Calculated properties

crystal  symmetry  system  functional  remark  result  experimental value
Sc2GaB2  P-6m2  -  r2SCAN  -  V/N 14.0 A^3/atom  -
CaTi2O4  I41/a  -  r2SCANh  -  enthalpy of formation -3.23 eV/atom  -
KFeO(CO3)  Pnma  -  r2SCAN+U  -  calculated density 3.21 g/cc  -
Sr8V6O19  C2  -  r2SCAN+U  -  total magnetic moment per atom 0.00 μ_B/atom  -
Cr6Pt  C2/m  -  r2SCAN  -  enthalpy of formation -0.11 eV/atom  -
Cs2SrCdI6  P21/c  (112) surface  r2SCAN+rVV10  -  surface energy γ 0.27 J m-2  -
Zr3O7  P21/c  -  r2SCAN+rVV10  -  calculated density 5.35 g/cc; signed distance to the hull of all other phases (positive above) 67 meV per atom; cohesive energy 7.15 eV/atom  -
Mn2Fe5GaN8  I-4m2  double counting: following, bands: r2scan, kelvin: 600  r2SCAN+DMFT at 600 K  -  relative DMFT spectral weight of the magnetic ions at the poorer gap edge (taken as 0 for no gap or a gap set by a wide band) 0.00 %  -
LaAgRuO4  Pmc21  -  r2SCAN  -  total magnetic moment per atom 0.00 μ_B/atom  -
PtCdIn2  Cmcm  (041) facet  r2SCAN  -  work function φ 3.99 eV  -
CoRu  P63/mmc  (10-10) facet  r2SCAN  -  surface energy γ 2.39 J m-2  -
ScZrN  Cm  -  r2SCAN  -  calculated density 5.37 g/cc; signed distance to the hull of all other phases (positive above) 21 meV per atom; cohesive energy 6.28 eV/atom; N(E_F) 0.37 per eV per atom  -
Cs2KCr3H12  Pmna  -  r2SCANh  -  enthalpy of formation -0.18 eV/atom  -
Sc6Ir2B  P-62m  -  r2SCAN  -  enthalpy of formation -0.55 eV/atom  -
Rb2PbAc6SnTe6  Fm-3m  -  r2SCAN+rVV10  -  V/N 39.5 A^3/atom  -
Ga2AlSbTe6  C2/m  -  r2SCAN+rVV10  -  enthalpy of formation -0.30 eV/atom  -
Fe3Rh4Ga  P42/mmc  -  r2SCAN  -  largest site-resolved magnetic moment 3.44 μ_B; volume magnetization μ_0M 1.44 T; absolute spin polarisation at the Fermi level 66 %; energy of the lowest non-ferromagnetic order relative to the ferromagnetic state 22 meV per magnetic atom  -
TiNb2O4  P-1  -  r2SCAN  -  calculated density 5.83 g/cc; signed distance to the hull of all other phases (positive above) 31 meV per atom; cohesive energy 6.82 eV/atom; N(E_F) 0.09 per eV per atom  -
Zr2FeSi2  P4/mbm  -  r2SCAN  -  V/N 16.5 A^3/atom  -
chalcopyrite CdSiAs2  I-42d  light: sun, lifetime: 1, gap: HSE06, bands: semilocal  AMSET (on r2SCAN's bands)  -  μ_e in the photovoltaic cell 2466.5 cm²/(V s); hole mobility (μ_h) of the cell's absorber 379.2 cm²/(V s)  -
Tm3ScS6  F222  -  G0W0@r2SCAN  4f levels left out  minimum direct G0W0 band gap (r2SCAN starting point) 3.19 eV; difference between the direct and fundamental band gaps (G0W0 from r2SCAN) 0.06 eV  -
zinc-blende CoO  -  -  r2SCAN+U+rVV10  -  calculated band-gap energy 1.41 eV  -
CrMoF7  P21  -  r2SCAN+U  -  calculated density 3.77 g/cc; signed distance to the hull of all other phases (positive above) 6 meV per atom  -
NaSrBe2Ni6ScAl13O36  Pm  -  r2SCAN  -  V/N 9.2 A^3/atom  -
Ru2O5  C2/c  -  r2SCAN+U  -  shear modulus 97 GPa; Young's modulus (Y) 243 GPa  -
Sn2SiTe6  P-31m  -  r2SCAN+rVV10  -  V/N 31.4 A^3/atom  -
Ag2TaSbO6  R3  -  r2SCAN+rVV10  -  total magnetic moment per atom 0.00 μ_B/atom  -
BiOF  P4122  -  DD-RSH-CAM with spin-orbit coupling  -  calculated band-gap energy 5.61 eV  BiOF (P4/nmm): optical gap = 3.67 eV (from a Tauc plot for an indirect gap, at an unstated temperature, by diffuse reflectance, on a powder)
Co3Fe8O14(OH)2  Cm  -  r2SCAN+U  -  V/N 10.5 A^3/atom  -
V3Mn2Fe  P-3m1  -  PBEsol  -  V/N 11.4 A^3/atom  -
Ir3B  R-3c  (10-14) facet  r2SCAN  -  surface energy γ 2.13 J m-2  -
NaAg2Fe5S9  P21  -  r2SCAN  -  shear modulus 14 GPa; Young's modulus (Y) 38 GPa  -